Calculated properties

hybrid DFT (HSE06) run on Pb2SSe [R-3m, #166], -1% uniaxial strain along [1-100] finished: calculated energy gap = 0.83 eV [observed: unstrained PbS0.5Se0.5 (alloy, Fm-3m): band gap 0.33 eV (300 K)]
rVV10 run on Mg4ZrN4 [P-43m], +0.5% biaxial strain in the (001) plane finished: hole effective mass (harmonic mean over directions) = 1.252 m0